Computed values

formula	space group	case	functional	remark	result	experimental value
ordered Hf1.5Ti0.5N2Se	Cm	-	PBEsol	-	volume 14.2 A^3/atom	-
As2 In1 Rb1 Zn1	C2/m	(100) slab, 20.2 Å thick	r²SCAN+D4+SOC	doubtful: it includes the strain energy of another functional's geometry	surface energy per unit area 0.48 J m-2	-
Li1 O7 P2 Ti1	P2_1	point defect As_P (site 2 of 2), substituted fraction x = 1/8	HSE06	doubtful: it includes the strain energy of another functional's geometry	substitution energy E_sub 4.43 eV	-
Al1 Cu3 Ti4	P4mm	point defect Nb_Ti (site 2 of 4), substituted fraction x = 1/16	r2SCAN	-	unit cell dimension a 2.998 Å; unit-cell edge length c 13.13 Å; average bond length at the dopant site (14 nearest neighbors) 2.915 Å; relative change in volume per atom 0.323 %	-
TiAl3-type TaPd3	-	point defect Ag_Ta, substituted fraction x = 1/9	r2SCAN	-	substitution energy E_sub 1.56 eV	-
Cu2HgSiSe4	Pmn21	-	LDA	-	computed energy gap between occupied and unoccupied states 0.026 eV	-
RbK3Au2P2	Pm	neutral Rb-on-Au antisite, 32-atom cell	r²SCAN+D3(BJ)	-	computed widest gap in the density of states around E_F 0.891 eV; computed energy gap between occupied and unoccupied states 0.891 eV	-
Cu1 Mn1 Zr2	P4/mmm	(110) slab, 9.0 Å thick	r2SCAN	-	average distance from each atom to its closest neighbor 2.636 Å; film thickness measured between the outermost atomic centers 6.911 Å; closest atom–atom distance 2.530 Å	-
Ca1 O4 Ti2	Cmcm	-	LDA	-	electronic density of states near the Fermi level (within about 0.4 eV) 0.430 states/eV per atom	-
Ni6AuZn5	P2/m	(001) surface, 12.5 Å film	BEEF-vdW	doubtful: it includes the strain energy of another functional's geometry	surface energy per unit area 1.35 J m-2	-
Gd2 O1 S2	P2_1/c	-	r2SCAN	-	volume 20.0 A^3/atom	volume = 19.89 Å³/atom (293 K, diffraction)
Sc3Ti3Zn7	R3m	-	MACE-MPA-0 (machine-learned potential)	-	transverse sound velocity v_t of the polycrystalline aggregate 2.572 km/s; elastic-constant Debye temperature T_D 334.0 K	-
Ag4 Cl5 Na1	I4/mmm	(100) slab, 7.7 Å thick	PBEsol	-	computed band gap E_g 1.31 eV	-
ScPd2Pb	Fm-3m	-	HSE06	doubtful: it includes the strain energy of another functional's geometry	E_form -0.87 eV atom⁻¹	-
ordered In0.5Ga0.5Se0.5Te0.5	P6_3mc	2D form, 2L	HSE06+D3	-	computed minimum direct band gap 1.825 eV	-
Bi3InSe6	Cm	Hf substituting for Bi (site 1 of 3), 1 in 9	rVV10	doubtful	substitution energy E_sub -1.88 eV	-